First-principles data

| Crystal | Space group | Case | Functional | Remark | Result | experiment |
|---|---|---|---|---|---|---|
| In$_2$ZrSe$_3$ | P2$_1$/m, no. 11 | (010) in-plane biaxial strain of -2.4% | r2SCAN+rVV10 | - | strain-induced change in total energy 6.459 meV per atom; average in-plane normal stress (+ tensile, − compressive) -1.653 GPa | - |
| Nb3Ru4In | R-3m | - | HSE03 | - | elastic stiffness coefficient c$_{33}$ 372.6 GPa; elastic stiffness coefficient c$_{44}$ 38.48 GPa; Poisson's ratio from the Hill-averaged bulk and shear moduli 0.387; longitudinal wave velocity of the polycrystalline aggregate 5.477 km s⁻¹; transverse wave speed c$_T$ in a polycrystalline solid 2.350 km s⁻¹; θ$_D$^el 316.0 K | - |
| SrCuO2 | Cmcm | -2.4% uniaxial strain along [001] | HSE06 | - | calculated bandgap 0.00 eV | SrCuO2 (Cmcm): optical gap = 1.42 eV (roughly, for light polarised along the Cu–O chains, at 300 K, by optical absorption and photoreflectance, on a single crystal) |
| ordered Si$_{0.3}$Ge$_{0.7}$ | I$\bar{4}$m2, no. 119 | - | GFN1-xTB (tight binding) | - | atomic volume 23.5 Å^3/atom | - |
| FeZn$_2$Al$_6$ | P$\bar{6}$2m, no. 189 | (0001) in-plane biaxial strain of +1% | r²SCAN | - | atomic volume 14.7 Å^3/atom | - |
| ordered Sr$_{0.25}$Ca$_{1.75}$Ni | P1, no. 1 | - | r2SCAN+rVV10 | - | calculated bandgap 0.00 eV | - |
| Rb2KNbO4 | I-42m | - | SevenNet-0+D3(BJ) (machine-learned potential) | - | isotropic shear modulus μ (Hill approximation) 6.77 GPa; E$_{VRH}$ 18.91 GPa; elastic stiffness coefficient c$_{11}$ 41.15 GPa; elastic stiffness coefficient c$_{12}$ 26.96 GPa; elastic stiffness coefficient c$_{13}$ 26.57 GPa; elastic stiffness coefficient c$_{33}$ 35.95 GPa | - |
| TiS | P-6m2 | - | PET-OMat-S (machine-learned potential) | - | B$_0$ 138 GPa | - |
| YSc$_2$Sn$_4$ | Immm, no. 71 | - | r²SCAN | - | wavenumber of the lowest-lying optical phonon at the Brillouin zone centre (negative if imaginary) 19.32 cm^-1 | - |
| BaPbAu$_2$As$_2$ | P$\bar{3}$m1, no. 164 | (11$\bar{2}$0) in-plane biaxial strain of +1.6% | LDA | - | D(E) averaged from about 0.2 eV below to about 0.2 eV above E$_F$ 0.193 states/eV per atom | - |
| CdPbMg2O4 | Pmm2 | - | r²SCAN | doubtful: it includes the strain energy of another functional's geometry | formation energy -1.76 eV/atom | - |
| C12H10Cl2ZnN2O4 | P-1 | - | LDA | doubtful: it includes the strain energy of another functional's geometry | formation energy -0.49 eV/atom | - |